First-principles data

We ran PBEsol on Ti4C3N (space group Pm-3m) (remark: without LO-TO splitting) and found that its top zone-centre optical mode is 606 cm^-1. We ran PBE on ZrCd2 (space group No. 139) (biaxially strained by +3% in the (001) plane) and found that its cell volume per atom is 22.0 A^3/atom. When cubic CaVO3 (space group No. 221) is calculated with revPBE, the near-Fermi-level density of states (DOS, window half-width ≈ 0.2 eV) is 0.324 states/eV per atom and the spin polarization P close to the Fermi level is 13.29 %. We ran PBEsol on ordered SnSe0.8Te0.2 (space group No. 119) and found that its E_f is -0.21 eV per atom. We ran r2SCAN+D3(BJ) on ZrGeTe4 (space group No. 36) (-2.4% [001] uniaxial strain) and found that its unit-cell edge length a is 4.014 Å, its b-axis length is 16.35 Å, its lattice parameter c is 10.79 Å, its calculated density is 6.322 g/cm^3, its average nearest-neighbor distance is 2.724 Å and its minimum first-shell distance around Ge is 2.668 Å. Experimentally, ZrGeTe4 (orthorhombic layered, Cmc21) has a = 3.986, b = 15.95, c = 11.021 Å (single crystal XRD, on the paper's own axes). We ran WC on Sr2BiNbO6 (space group No. 38) and found that its mh* (harmonic average over directions) is 1.616 m₀. When ordered GaP0.25As0.75 (space group No. 38) is calculated with PBEsol, the mh* (harmonic average over directions) is 0.105 m₀. We ran PBE on Ti2NbVO8 (space group Pmmm) (-1.5% biaxial strain in the (001) plane) and found that its calculated bandgap energy is 0.00 eV. When HfZrSnS6 (space group P3m1) (+2% biaxial strain in the (0001) plane, other dimensions held) is calculated with HSE06@PBE, the calculated bandgap energy is 1.83 eV. We ran PET-OMat-S (machine-learned potential) on CuMnO2 (space group No. 2) (biaxially strained by -1.2% in the (100) plane) and found that its E_strain is 2.759 meV per atom and its average in-plane normal stress (+ tensile, − compressive) is -2.975 GPa. When ordered W0.5Mo0.5O3 (space group No. 74) is calculated with PBEsol, the E_f is -2.08 eV per atom. When HfSiO4 (space group F-43m) is calculated with PBE (remark: doubtful), the mh* (harmonic average over directions) is 1.986 m₀. We ran PBE+D3(BJ) on high-temperature clinoenstatite (MgSiO3) (space group No. 15) and found that its cell volume per atom is 10.8 A^3/atom. As measured, MgSiO3 (Pbca) has a volume of 10.39 Å³/atom (diffraction). We ran PBE on a 2D form of SnMoSe4 (uniaxially strained in-plane by +2.4%, normal to a shortest lattice vector) and found that its in-plane transverse strain is -0.882 %. When Ag3ScF2Cl4 (space group No. 139) is calculated with PBE0, the calculated direct gap Eg,dir is 5.074 eV. We ran PBE on ordered PbS0.2Te0.8 (space group No. 139) and found that its cell volume per atom is 33.9 A^3/atom. We ran PBEsol on ordered Ni2Ge0.75Si0.25 (space group No. 25) (+1.5% strain along the [010] axis, no transverse cell relaxation) and found that its near-Fermi-level density of states (DOS, window half-width ≈ 0.4 eV) is 0.558 states/eV per atom, its E_strain is 2.442 meV per atom and its σ (uniaxial, tension positive) is 4.543 GPa. When zinc-blende GaP is calculated with HSE06, the calculated direct gap Eg,dir is 2.532 eV. Experiment gives it a smallest direct gap of 2.78 eV (E0 end point of the alloy series). When Sc3YAl2N6 (space group Cm) is calculated with PET-OMAD-S (machine-learned potential) (remark: without LO-TO splitting), the top zone-centre optical mode is 707 cm^-1. We ran PBE on PbMgSeTe (space group No. 156) and found that its static k value is 10.2. When CoMn2O5 (space group No. 38) is calculated with r2SCAN, the maximum local spin moment is 3.230 μ_B. We ran PBE on Ti2CN (space group No. 25) (biaxially strained by +1.2% in the (100) plane) and found that its largest N–ligand distance in the first coordination shell is 2.200 Å and its strain perpendicular to the (100) plane is -0.420 %. When Ba6Cr5O15 (space group No. 155) is calculated with PBE+U, the maximum local spin moment is 2.880 μ_B. When ZnSiN2 (space group No. 166) is calculated with r2SCAN (remark: doubtful: it includes the strain energy of another functional's geometry), the E_f is -0.44 eV per atom. When AlB3N3P (space group No. 8) (biaxially strained by +1% in the (001) plane) is calculated with PBEsol (remark: doubtful), the electron effective mass m* is 0.74 m₀. When CoNiSi4 (space group No. 123) (biaxially strained by -4.5% in the (001) plane) is calculated with GFN1-xTB (tight binding), the lowest optical phonon frequency at Γ (imaginary shown as negative) is 87.54 cm^-1. When Sb4Ga3BN8 (space group No. 6) is calculated with PET-OMat-S (machine-learned potential), the cell volume per atom is 15.9 A^3/atom. When ordered Sn0.5Ge0.5O2 (space group No. 164) is calculated with rev-vdW-DF2, the E_f is -1.56 eV per atom. We ran PBE+D3(BJ) on KAsO3 (space group No. 227) and found that its calculated bandgap energy is 0.00 eV. When HfTaC2 (space group No. 8) (lattice fixed to that of HfZrC2) is calculated with PBE, the near-Fermi-level density of states (DOS, window half-width ≈ 0.4 eV) is 0.281 states/eV per atom. We ran PET-MAD-S 1.6 (machine-learned potential) on C49 TiSi2 (+1.5% biaxial (010) strain at constant perpendicular cell length) and found that its E_strain is 6.932 meV per atom and its average in-plane normal stress (+ tensile, − compressive) is 5.129 GPa. When beta-Si3N4 (initial structure: P63/m) is calculated with r2SCAN (remark: doubtful: it includes the strain energy of another functional's geometry), the E_f is -1.33 eV per atom. Experiment gives Si3N4 (P63/m) a formation enthalpy of -828 kJ/mol (powder, 298.15 K, fluorine combustion calorimetry).